Simulation summary

| crystal | symmetry | case | method | remark | result | measured |
|---|---|---|---|---|---|---|
| PtNi$_{6}$ intermetallic | C2/m, #12 | ISPIN = 1 | DFT-PBE | - | volume 12 Å³/atom | - |
| TaF5 | I4/m | - | PET-OMat-S+D3(BJ) (machine-learned potential) | - | bulk modulus 24 GPa | - |
| magnesium zinc oxide (Mg$_{3}$Zn$_{2}$O$_{5}$) | C2/m, #12 | uniaxial [001] strain of +1.5% | DFT-PBEsol | - | volume 10 Å³/atom | - |
| MnRhNiSn | F-43m | +1% biaxial strain in the (111) plane | revPBE | - | density of states within about 0.2 eV of the Fermi level 0.743 states/eV per atom; mean Fermi velocity 4.126 10⁵ m/s; spin polarisation near the Fermi level -33.87 %; largest spin moment on one atom 3.650 μB | - |
| V$_{2}$TaCN$_{2}$ | Amm2, #38 | biaxial ε$_{∥}$ = -0.8%, (001) plane | DFT (r2SCAN) | - | density of states within about 0.2 eV of the Fermi level 0.577 states/eV per atom; energy relative to the unstrained cell 3.069 meV/atom; mean in-plane stress, positive in tension -6.353 GPa | - |
| hafnium zirconium vanadium telluride (HfZrVTe$_{6}$) | P3m1, #156 | - | DFT (LDA) | doubtful: it includes the strain energy of another functional's geometry | formation energy -0.7 eV/atom | - |
| W$_{4}$SSe$_{7}$ | P3m1, #156 | biaxial ε$_{∥}$ = -2%, (0001) plane | GFN1-xTB (tight binding) | - | energy relative to the unstrained cell 9.880 meV/atom; mean in-plane stress, positive in tension -4.437 GPa | - |
| NaAuTe | P63/mmc | -1% uniaxial strain along [0001] | DFT-PBE | - | lattice constant a 4.704 Å; lattice constant c 8.600 Å; density 7.005 g/cm³; mean distance to the nearest neighbour 2.965 Å; shortest distance from Au to its first shell of neighbours 2.716 Å; longest distance from Au to its first shell of neighbours 2.716 Å | unstrained NaAuTe (P63/mmc): a = 4.567, c = 8.483 Å (diffraction) |
| caesium manganese chloride | R-3m, #166 | uniaxial [1-100] strain of +3% | PET-OMat-S (machine-learned potential) | not the ground state | energy relative to the unstrained cell 1.977 meV/atom; uniaxial stress, positive in tension 0.705 GPa | - |
| CsSb$_{2}$Se$_{4}$ | P-1, #2 | - | MACE-MPA-0+D3(BJ) (machine-learned potential) | - | volume 31 Å³/atom | - |
| hafnium zirconium titanium oxide (HfZr$_{2}$TiO$_{8}$) | Cm, #8 | (010)-plane biaxial strain: +1.5%, cell clamped out of plane | DFT (r2SCAN) | - | theoretical band gap 3.3 eV | - |
| diamond-cubic germanium | Fd-3m, #227 | 3 GPa | DFT-PBE | - | volume 23 Å³/atom | Ge (Fd-3m) at ambient pressure: volume = 22.63 Å³/atom (diffraction) |
| silicon(IV) oxide | P6$_{2}$22, #180 | - | DFT-PBE | doubtful | hole mass (harmonic mean over directions) 2.739 m_e | - |
| ZrTa intermetallic | P-3m1, #164 | - | DFT (r2SCAN) | - | density of states within about 0.2 eV of the Fermi level 1.551 states/eV per atom; mean Fermi velocity 2.789 10⁵ m/s | - |
| Re$_{2}$SeMoO$_{12}$ | P4mm, #99 | with the lattice vectors of Re$_{2}$WMoO$_{12}$ | DFT (r2SCAN) | doubtful | density of states within about 0.4 eV of the Fermi level 0.106 states/eV per atom | - |
| tantalum niobium phosphide (TaNbP$_{2}$) | Imm2, #44 | - | DFT-PBEsol | - | shear modulus (Hill average) 119.8 GPa; Young's modulus (Hill average) 302.1 GPa; Poisson's ratio (Hill average) 0.262; longitudinal speed of sound in a polycrystal 6.423 km/s; transverse speed of sound in a polycrystal 3.650 km/s; elastic Debye temperature 484.4 K | - |
| titanium nickel silicide (Ti$_{3}$NiSi$_{4}$) | Pmm2, #25 | 16 GPa | AM05 | - | density of states within about 0.2 eV of the Fermi level 0.628 states/eV per atom | - |
| manganese gallium aluminum oxide (MnGaAl$_{3}$O$_{7}$) | Cmme, #67 | - | DFT (r2SCAN) | - | largest spin moment on one atom 4.670 μB | - |
| Li3Al2 | R-3m | +3.6% biaxial strain in the (11-20) plane, other dimensions held | r2SCAN+D3(BJ) | - | theoretical band gap 0.0 eV | - |
| beta-disodium disulfide | - | 4 GPa | SevenNet-l3i5 (machine-learned potential) | - | volume 20 Å³/atom | NaS (R-3m) at ambient pressure: volume = 26.23 Å³/atom (diffraction) |
| Co$_{5}$Mo$_{3}$ intermetallic | R32, #155 | - | DFT (LDA) | doubtful | density of states within about 0.2 eV of the Fermi level 1.261 states/eV per atom | - |
| calcium zinc oxide (Ca$_{4}$ZnO$_{5}$) | I4/mmm, #139 | uniaxial [001] strain of +1.5% | DFT-PBE | - | energy relative to the unstrained cell 1.421 meV/atom; uniaxial stress, positive in tension 2.364 GPa | - |
| sodium lithium sulfide (Na$_{2}$LiS$_{3}$) | Amm2, #38 | biaxial ε$_{∥}$ = -2%, (001) plane | DFT-PBEsol | - | lattice constant a 5.053 Å; lattice constant b 12.48 Å; lattice constant c 7.427 Å; density 2.114 g/cm³; mean distance to the nearest neighbour 2.431 Å; shortest distance from S to its first shell of neighbours 2.130 Å | - |
| PbFI | - | nanosheet, both in-plane lattice constants changed by +0.75% | hybrid DFT (HSE06) | - | ionization energy 7.3 eV | - |